Calculated properties

We ran MEAM (force field) on Pd3V (space group Pm-3m, No. 221) (remark: not the ground state) and found that its longitudinal sound velocity vl (polycrystalline) is 5.380 km s⁻¹, its vt (polycrystal) is 2.463 km s⁻¹ and its elastic Debye temperature θD is 339.1 K. Measurements on Pd3V (I4/mmm) find a longitudinal speed of sound of 5.14 km/s (by ultrasonic measurement, on a polycrystal) and a transverse speed of sound of 2.664 km/s (polycrystal, ultrasonic).
We ran PET-OMat-S (machine-learned potential) on TaZn7 (space group Fm-3m, No. 225) and found that its longitudinal sound velocity vl (polycrystalline) is 3.958 km s⁻¹, its vt (polycrystal) is 1.949 km s⁻¹ and its elastic Debye temperature θD is 261.6 K.